Q: What does r2SCAN give for TaVB3 (Cmcm)?
A: The volume per atom is 9.2 Å³/atom.

Q: What does r2SCAN give for Al1 As1 S1 Zn1 (No. 160)?
A: The volume per atom is 21.2 Å³/atom.

Q: What does r2SCAN give for Bi5 N1 O10 (No. 14)?
A: The volume per atom is 16.6 Å³/atom.
Experiment gives Bi5 N1 O10 (P21/c) a volume of 16.52 Å³/atom (210 K, diffraction).

Q: What does r2SCAN give for BiTa7O19 (P-6c2)?
A: The volume per atom is 12.5 Å³/atom.
Measurements on it find a volume of 12.43 Å³/atom (diffraction).

Q: What does HSE06 give for TlLaF4 (P4/mmm)?
A: The volume per atom is 18.8 Å³/atom.

Q: What does r2SCAN give for Fe13 Si2 (No. 2)?
A: The volume per atom is 11.5 Å³/atom.

Q: What does r2SCAN give for Ag5 In1 Mg4 (No. 123)?
A: The volume per atom is 18.4 Å³/atom.

Q: What does r2SCAN give for N3 P1 Si1 (No. 9)?
A: The volume per atom is 11.2 Å³/atom.